mercury(II) telluride (HgTe), slab model of the (110) surface, around 7 angstroms thick, outermost tellurium swapped out for selenium / LDA / valence band maximum below the vacuum level: 5.59 eV
Br4InRb(0 1 0) surface (space group No. 14), 3.6 Å thick film / HSE06@PBE / valence band maximum below the vacuum level: 7.18 eV
corundum-type gallium sesquioxide(0001) surface, 11.2 Å thick film / HSE06@PBE / valence band maximum below the vacuum level: 8.21 eV
silicon(IV) sulfide (SiS2) (space group No. 137), isolated sheet, 3-layer-thick film / PBE+D3(BJ) / valence band maximum below the vacuum level: 5.52 eV
SnGeO4 (space group Pmn21), (100) surface, 7.7 Å film / PBEsol / valence band maximum below the vacuum level: 6.66 eV
MgO2Zn(0 1 0) surface (space group No. 8), 8.3 Å thick film / optB88-vdW / valence band maximum below the vacuum level: 5.73 eV
BiSb3Se2Te4, neutral Te vacancy (site 1 of 4) in a sheet, 20-atom cell / PBE+D3 (remark: doubtful) / valence band maximum below the vacuum level: 4.61 eV
GeSi3(0 1 0) surface (space group No. 44), H-capped slab of thickness 12.8 Å / r2SCAN / valence band maximum below the vacuum level: 4.58 eV
chalcopyrite-type zinc tin diphosphide(1 1 0) surface, 8.0 Å thick film / PBEsol / valence band maximum below the vacuum level: 5.16 eV [experiment: ZnSnP2 (I-42d): ionisation energy 5.2 eV]
calcium monotelluride (CaTe), slab model of the (110) surface, around 9 angstroms thick, outermost calcium swapped out for magnesium / HSE06 / valence band maximum below the vacuum level: 5.58 eV
tin(IV) oxide (SnO2) (space group No. 152), (0001) face, 10.4 Å thick film / PBE / valence band maximum below the vacuum level: 7.45 eV [experiment: SnO2 (P42/mnm): ionisation energy 8.6 eV]
Ge2SeSnTe2(11-20) surface (space group No. 156), 8.4 Å thick film / HSE06@PBE / valence band maximum below the vacuum level: 5.05 eV
rutile hafnium(IV) oxide(0 0 1) surface (space group No. 136), 6.4 Å thick film / PBE / valence band maximum below the vacuum level: 6.46 eV
GeN4Si2(0 1 0) surface (space group No. 11), 4.5 Å thick film / PBE / valence band maximum below the vacuum level: 5.92 eV
4H-carborundum(10-10) surface, H-capped slab of thickness 5.3 Å / r2SCAN / valence band maximum below the vacuum level: 5.31 eV
TiGe2O6 (space group C2), (001) surface, 11.6 Å film / PBEsol (remark: doubtful: the cells may differ in a second way, such as a distortion that only some of them made, so their differences needn't come from the stated change) / valence band maximum below the vacuum level: 8.35 eV